Calculated properties

hexagonal MoSnSe2Te2 (space group P-6m2) was studied in MACE-MPA-0 (machine-learned potential) (remark: doubtful: it includes the strain energy of another functional's geometry), where its formation energy equals -0.19 eV/atom.
orthorhombic WNb3S8 (space group Imm2) was studied in GFN1-xTB (tight binding) (remark: doubtful: this method may have relaxed the cell to another structure than the given one), where its density of states within about 0.4 eV of the Fermi level equals 0.721 states/eV per atom.
orthorhombic NbZr2TiSi4 (space group Pmmm) (ε_biax = +1.2% in the (001) plane) was studied in DFT (PBEsol), where its longest distance from Si to its first shell of neighbours equals 3.052 Å and its strain normal to the (001) plane equals -1.167 %.
YGaAl2N4 (space group P-42m) (on the lattice of ScGaAl2N4) was studied in DFT (PBEsol), where its calculated band gap equals 2.13 eV.
monoclinic Ni2Pt2GeSi3 (space group Pm) (ε_biax = -0.8% in the (001) plane) was studied in r2SCAN meta-GGA, where its density of states within about 0.2 eV of the Fermi level equals 0.229 states/eV per atom.
Within DFT (PBE), hexagonal PbZnHf4C2 (space group P-6m2) is found to have a formation energy of -0.62 eV/atom.
Within MACE-MPA-0 (machine-learned potential), tetragonal SnZr3Ba4O12 (space group P4/mmm) (ε_biax = +1% in the (001) plane) (remark: without LO-TO splitting) is found to have a highest zone-center phonon of 722 cm-1.
Within PET-OMat-S (machine-learned potential), tetragonal Pd3Co3FeMn (space group P4mm) is found to have an elastic constant C44 of 95.27 GPa.
Within DFT (PBEsol), monoclinic Ti3NbGe4Si4 (space group C2) is found to have a calculated band gap of 0.00 eV.
PtAu (space group P-6m2) (+2.25% biaxial strain in the (0001) plane) was studied in EAM (force field) (remark: doubtful: it relaxed to a cell whose proportions differ from the given one's by over 8%), where its lowest optical phonon at the zone centre (negative if imaginary) equals 72.32 cm⁻¹.
Measurements on unstrained HfN (Fm-3m) find a volume of 11.53 Å³/atom (diffraction). Within r2SCAN meta-GGA, rock-salt HfN (ε_biax = +3% in the (001) plane) is found to have a volume of 12.0 Å³/atom.
Within AM05, monoclinic AgW3 (space group P2/m) (ε_biax = +1% in the (010) plane) is found to have a density of states within about 0.2 eV of the Fermi level of 0.693 states/eV per atom, an energy relative to the unstrained cell of 4.394 meV/atom and a mean in-plane stress, positive in tension of 4.329 GPa.
Within PBE+D3(BJ), orthorhombic Li2AgF3 (space group Immm) (under 4.5 GPa pressure) is found to have a hole mass (harmonic mean over directions) of 1.371 m_e.
Within DFT (PBE), Mg3Hg2ZnTe6 (space group P3m1) is found to have a density of 5.265 g/cm³, a mean distance to the nearest neighbour of 2.794 Å, a lattice constant a of 4.589 Å and a mean distance from the Mg site to its 4 nearest neighbours of 2.811 Å.
TiBiFe2O6 (space group R3) (at 6 GPa) was studied in DFT (PBEsol) (remark: not the ground state), where its change in volume equals -3.622 %.
orthorhombic PtReS2Te2 (space group Imm2) (under biaxial strain of +2% in the (100) plane, other dimensions fixed) was studied in DFT (PBEsol), where its density of states within about 0.4 eV of the Fermi level equals 0.477 states/eV per atom, its energy relative to the unstrained cell equals 4.870 meV/atom and its mean in-plane stress, positive in tension equals 1.668 GPa.
monoclinic InSc6YN8 (space group Pm) was studied in DFT-LDA, where its volume equals 11.5 Å³/atom.
As measured, Ga2O3 (corundum, R-3c) has a highest zone-centre phonon of 686.7 cm⁻¹ (film, Raman scattering). corundum-type Ga2O3 (ε_biax = +1.2% in the (0001) plane) was studied in r2SCAN meta-GGA (remark: without LO-TO splitting), where its highest zone-center phonon equals 682 cm-1.
trigonal MgSiNSb (space group P3m1) (-1% uniaxial deformation along [0001]) was studied in DFT (PBEsol), where its mean transverse strain equals 0.135 %.
Within DFT-LDA, tetragonal Al5AgMoW (space group P4/mmm) is found to have a density of states within about 0.2 eV of the Fermi level of 0.182 states/eV per atom, a shear modulus (Hill average) of 95.90 GPa, a Young's modulus (Hill average) of 240.0 GPa, an elastic constant C11 of 257.1 GPa, an elastic constant C12 of 164.9 GPa and an elastic constant C13 of 77.35 GPa.
Experimentally, AlFe2Mn (Fm-3m) has a saturation moment per atom of 0.3425 μB (2 K, spontaneous magnetization). Within DFT (PBEsol), tetragonal AlFe2Mn (space group I4/mmm) is found to have a magnetic moment of 0.00 μB/atom.
Within rev-vdW-DF2, rhombohedral PbSi4CGe4 (space group R3m) (under 2 GPa pressure) is found to have a change in volume of -3.423 %.
Within DFT (PBEsol), monoclinic W4VGe3Si7 (space group Cm) (ε_biax = -2.4% in the (100) plane) is found to have a longest distance from W to its first shell of neighbours of 2.799 Å and a strain normal to the (100) plane of 0.921 %.
monoclinic Sn4AsF4Cl (space group Cm) (ε_biax = +2% in the (010) plane) was studied in DFT-LDA, where its calculated smallest direct gap equals 0.618 eV.